Simulation summary

When Cl2 F1 Rb1 in P4/mmm (uniaxial [100] strain of +0.5%) is calculated with BEEF-vdW, the volume is 29.3 Å³ per atom.

When Al3 As1 N1 P1 in P3m1 (uniaxial [1-100] strain of +1%) is calculated with CAM-B3LYP, the calculated band gap is 2.89 eV.

When Al6 As5 Ga1 P2 in R3m is calculated with SCAN+rVV10 (remark: doubtful: it includes the strain energy of another functional's geometry), the energy of formation is -0.58 eV per atom.

We ran TM on B2 MnPd in Pm-3m (remark: not the ground state) and found that its volume is 14.7 Å³ per atom. In experiments on MnPd (Pm-3m), the volume is 15.63 Å³/atom (diffraction).

When Al1 As1 In1 P1 in Pmm2 (uniaxial [001] strain of +1.5%) is calculated with DFT (r2SCAN) (remark: without LO-TO splitting), the top optical phonon is 414 cm⁻¹.

When Cu4 Ni1 Zr1 in F-43m is calculated with hybrid DFT (HSE06), the Poisson's ratio (Hill average) is 0.363, the longitudinal speed of sound in a polycrystal is 4.934 km/s, the transverse speed of sound in a polycrystal is 2.288 km/s and the elastic Debye temperature is 324.5 K.

We ran PBEsol+SOC on Fr2MoAgCl6 in Fm-3m (on the lattice of Fr2MoAgBr6) and found that its net moment is 0.30 μB per atom.

We ran DFT (r2SCAN) on TaMoAu2 in Pmmm (on the lattice of TaMoIr2) and found that its calculated band gap is 0.00 eV.

We ran DFT-LDA on CaMg2Au2 in I4/mmm and found that its volume is 21.1 Å³ per atom.

We ran DFT (PBEsol) on Sc4Al3N7 in R3m and found that its lowest optical phonon at the zone centre (negative if imaginary) is 98.70 cm⁻¹, its mean lattice thermal conductivity at 300 K is 17.96 W/(m K), its lattice thermal conductivity across the c axis at 300 K is 18.77 W/(m K), its lattice thermal conductivity along the c axis at 300 K is 16.35 W/(m K) and its mean lattice thermal conductivity at 300 K with a single isotope of each element is 17.96 W/(m K).

We ran PET-OMat-S (machine-learned potential) on In1 Pt1 Rh1 Sc1 in I-4m2 and found that its bulk modulus is 146 GPa.

We ran r2SCAN+D3(BJ) on lithium hexachlorozirconate in R-3 and found that its lowest optical phonon at the zone centre (negative if imaginary) is 95.18 cm⁻¹.

When I6 Li1 Na1 Sn2 in R3 is calculated with HISS+SOC, the volume is 39.9 Å³ per atom.

When Ag5 Ca1 in F-43m is calculated with vdW-DF, the calculated band gap is 0.00 eV.

When Ta6AlGa in Pm-3 is calculated with MACE-MPA-0 (machine-learned potential), the bulk modulus is 133 GPa.

We ran PBEsol+SOC on Ga2 Ni1 Se4 in P-42m and found that its calculated band gap is 0.00 eV.

We ran SevenNet-l3i5 (machine-learned potential) on Ga2 Ge1 In1 in Pmmm (remark: without LO-TO splitting) and found that its top optical phonon is 120 cm⁻¹.

When Ba2 Ga1 Nb1 O6 in Fm-3m is calculated with DFT (r2SCAN) (remark: without LO-TO splitting), the top optical phonon is 769 cm⁻¹.

When K2Li4BiSb in Pmm2 (-2.25% uniaxial strain along [001], other dimensions held) is calculated with mTASK, the calculated band gap is 3.29 eV.

When Ca4 Ir1 La4 Ru1 in I4/mmm is calculated with DFT (r2SCAN), the lattice constant a is 7.862 Å, the lattice constant c is 11.84 Å, the density is 4.580 g/cm³, the mean distance to the nearest neighbour is 3.026 Å, the shortest distance from Ru to its first shell of neighbours is 2.743 Å and the longest distance from Ru to its first shell of neighbours is 2.985 Å.

When Ge3 Si5 in R3m is calculated with DFT (r2SCAN), the lattice constant a is 3.906 Å, the lattice constant c is 38.24 Å, the density is 3.533 g/cm³ and the mean distance to the nearest neighbour is 2.380 Å.

We ran DFT (PBEsol) on K2CaGeO4 in I-4 and found that its bulk modulus is 44 GPa.

When Mg2V2IBr7 in Cm is calculated with DFT (r2SCAN) (remark: not the ground state), the largest spin moment on one atom is 2.699 μB.

When Au2 Cu1 in I4/mmm is calculated with DFT (r2SCAN), the lattice constant a is 2.889 Å, the lattice constant c is 11.18 Å, the density is 16.28 g/cm³ and the mean distance to the nearest neighbour is 2.674 Å.